Simulation summary

crystal  space group  system  method  remark  result  measured
beta-GaSe  -  2D form, 1-layer-thick film  HSE06@PBE  -  CBM depth below vacuum 3.3 eV  GaSe (phase not stated): electron affinity 3.35 eV
Sn4SiGe3  Cm  -  PET-OMat-S (machine-learned potential)  -  ΔH_f 0.1 eV atom⁻¹  -
α-SnO  P4/nmm  F substituting for O, 1 in 16  SevenNet-l3i5 (machine-learned potential)  doubtful: it includes the strain energy of another functional's geometry  ΔE_sub -0.3 eV  -
MgCdF4  P4/mmm  -  PBEsol  -  total (electronic + ionic) dielectric constant 10  -
AuCuSn2  Pnnm  -  PET-OMat-S (machine-learned potential)  -  lowest zone-center optical phonon frequency (negative if imaginary) 50.66 cm-1  -
Si3CGe2  #8  As incorporated on the Ge sublattice (site 4 of 4), As doping level: 12.5%  r²SCAN  -  cell length a 13.55 Å; cell length b 3.662 Å; unit cell dimension c 8.542 Å; ⟨d⟩ from the doped site to its 4 NNs 2.394 Å; change in average atomic volume 0.258 %  -
(11-20)-oriented CuCrSe2 surface  #160  3.7-Å-thick slab  PBEsol  -  surface energy γ 0.5 J/m^2  -
ordered CdTe0.5Se0.5  #115  neutral Te-site vacancy, 32-atom cell, chemical potentials of the pure elements  PET-OMat-S (machine-learned potential)  -  formation energy 2.2 eV  -
RhNiAl2  #123  neutral Ni on the Al site, 32-atom cell, chemical potentials of the pure elements  PBE  doubtful: it includes the strain energy of another functional's geometry  formation energy 1.2 eV  -
Cu2Sb-type MnAlGe  P4/nmm  (100) surface, 3.8 Å film  PBEsol  -  work function Φ 4.5 eV  -
VIr3  I4/mmm  (100) surface, 9.5 Å film  PBEsol  -  work function Φ 5.1 eV  -
CuSb2GaTe5  #156  I incorporated on the Te sublattice (site 5 of 5), 1 out of 20  LDA  -  D(E) averaged from about 0.4 eV below to about 0.4 eV above E_F 0.333 states/eV per atom  -
zinc blende ZnTe  -  -  PET-MAD-S 1.6 (machine-learned potential)  -  volume per atom 29 Å3/atom  volume 28.22 Å³/atom (diffraction)
(110)-oriented double perovskite Ba2YNbO6 surface  -  6.0-Å-thick slab  PBE  -  CBM depth below vacuum 2.7 eV  -
B20 MnSi  P213  (001) surface, 8.9 Å film  r²SCAN  doubtful  work function Φ 4.4 eV  -
(100)-oriented FeCoNi surface  #107  6.1-Å-thick slab  revPBE  -  D(E) averaged from about 0.2 eV below to about 0.2 eV above E_F 0.955 states/eV per atom; spin polarization around the Fermi energy -67.50 %; max. atomic spin moment m_s 3.002 Bohr magnetons  -
Mg6CdO7  R-3m  Cl substituting for O (site 1 of 4), 4.76% Cl  r²SCAN  -  cell length a 3.061 Å; unit cell dimension c 53.48 Å; ⟨d⟩ from the doped site to its 6 NNs 2.389 Å; change in average atomic volume 5.143 %  -
(110)-oriented FePtNi2 surface  #47  6.3-Å-thick slab  PBEsol  -  mean NN distance 2.484 Å; extent of the slab's atomic coordinates along the surface normal 4.250 Å; shortest interatomic distance d_min 2.445 Å  -
CuInP2Se6  P-31c  sheet, 1 layer  SevenNet-l3i5+D3(BJ) (machine-learned potential)  -  ΔH_f -0.1 eV atom⁻¹  -
AlAg  #123  -  EAM (force field)  -  volume per atom 17 Å3/atom  AlAg (R-3m): volume 17.18 Å³/atom (diffraction)
4H-NbSe2  #187  2D form, 2 layers thick  optB88-vdW  -  work function Φ 5.8 eV  NbSe2 (P63/mmc): work function 5.9 eV
SiSn  R-3m  Al substituting for Sn, 25% Al  WC  -  D(E) averaged from about 0.4 eV below to about 0.4 eV above E_F 0.256 states/eV per atom  -
GaB2N3  Imm2  (100) surface, 6.8 Å film  PBEsol  -  ionization potential (IP) 5.8 eV  -
(010)-oriented CoAgAs4 surface  #14  9.0-Å-thick slab  PBE  -  surface energy γ 0.5 J/m^2  -
Pt3Al  Pm-3m  -  PBEsol  -  D(E) averaged from about 0.2 eV below to about 0.2 eV above E_F 0.654 states/eV per atom; average Fermi velocity 3.866 10⁵ m/s  -
Be4TiV  #216  neutral Ti-site vacancy, supercell of 24 atoms  PBEsol  -  D(E) averaged from about 0.4 eV below to about 0.4 eV above E_F 0.815 states/eV per atom; net spin magnetic moment per cell 0.004 Bohr magnetons; max. atomic spin moment m_s 0.001 Bohr magnetons  -
Pd3P  Pnma  (010) surface, 3.7 Å film  PW91  -  D(E) averaged from about 0.2 eV below to about 0.2 eV above E_F 0.773 states/eV per atom  -
demicheleite-(I) (BiSI)  -  (010) slab, 8.3-Å-thick slab  r²SCAN  -  mean NN distance 2.682 Å; extent of the slab's atomic coordinates along the surface normal 6.853 Å; shortest interatomic distance d_min 2.524 Å  -
(010)-oriented SiO2 surface  #33  14.3-Å-thick slab  PBEsol  -  CBM depth below vacuum 4.3 eV  SiO2 (amorphous): electron affinity 0.9 eV (300 K, approximate)
TaSn2S3Se3  -  I incorporated on the S sublattice (site 1 of 3) in a sheet, 1 out of 9  PBE  -  D(E) averaged from about 0.4 eV below to about 0.4 eV above E_F 0.311 states/eV per atom  -
geikielite (MgTiO3)  #148  -  rigid-ion Morse (force field)  -  volume per atom 11 Å3/atom  volume 10.25 Å³/atom (diffraction)
BiVSe4  #10  2D form, 2 layers thick  PBE+D3(BJ)  -  work function Φ 5.4 eV  -